rev-vdW-DF2 run on Si3I8 (C2) finished: formation energy from the elements = -0.1 eV atom⁻¹
r2SCAN run on Al2N4Re (I-4, #82) finished: formation energy from the elements = -0.6 eV atom⁻¹
r²SCANh run on AgB2O6Pa (R-3, #148) finished: formation energy from the elements = -2.7 eV atom⁻¹
r2SCAN run on CuGeTm (P6_3mc, #186) finished: formation energy from the elements = -0.8 eV atom⁻¹
r²SCAN+rVV10 run on AsCr2P3 (Pm, #6) finished: formation energy from the elements = -0.4 eV atom⁻¹
r2SCAN run on KAgCd3S4 (Cm) finished: formation energy from the elements = -0.8 eV atom⁻¹
PBE run on B6IrTa2 (P-6m2, #187) finished: formation energy from the elements = -0.4 eV atom⁻¹
r²SCAN+rVV10 run on Re3Se5Tl (P-1, #2) finished: formation energy from the elements = -0.4 eV atom⁻¹
r²SCAN+rVV10 run on Br5Na4Rb (I-4, #82) finished: formation energy from the elements = -1.7 eV atom⁻¹
r²SCAN+rVV10 run on Br4I2Rb2V (Fmmm, #69) finished: formation energy from the elements = -1.3 eV atom⁻¹
r²SCAN+rVV10 run on CLa4Sn2Th2 (I4/mmm, #139) finished: formation energy from the elements = -0.5 eV atom⁻¹
r2SCAN run on Ga2La (I4_1/amd, #141) finished: formation energy from the elements = -0.8 eV atom⁻¹; vs observed: Ga2La (P6/mmm): formation enthalpy -0.7172 eV/atom (298 K, direct synthesis calorimetry)
PBE+U run on CaCo4La3O12 (Im-3, #204) finished: formation energy from the elements = -2.3 eV atom⁻¹
r2SCAN run on BiGd2 (P4/nmm, #129) finished: formation energy from the elements = -0.8 eV atom⁻¹
r2SCAN run on MgMnPt2 (I4/mmm) finished: formation energy from the elements = -0.8 eV atom⁻¹
r²SCAN+rVV10 run on Cl5N3RbRe (I4/mmm, #139) finished: formation energy from the elements = -1.0 eV atom⁻¹
r2SCAN run on NaPZn (P4/nmm, #129) finished: formation energy from the elements = -0.5 eV atom⁻¹
r2SCAN run on AuLiO2 (Pmmm, #47) finished: formation energy from the elements = -0.9 eV atom⁻¹
r²SCAN+rVV10 run on BaReO3Cl3 (Pc) finished: formation energy from the elements = -2.0 eV atom⁻¹
r²SCAN+U run on Fe2NiO6Tc (R3, #146) finished: formation energy from the elements = -1.6 eV atom⁻¹
HSEsol run on CsInPb2Se6 (P1, #1) finished: formation energy from the elements = -0.5 eV atom⁻¹
r2SCAN run on SrFeIO6 (P312) finished: formation energy from the elements = -1.5 eV atom⁻¹
PBEsol run on hexagonal magnesium boron nitride finished: formation energy from the elements = -0.9 eV atom⁻¹
r²SCAN+rVV10 run on Gd2LiRbS4 (Cmcm, #63) finished: formation energy from the elements = -2.1 eV atom⁻¹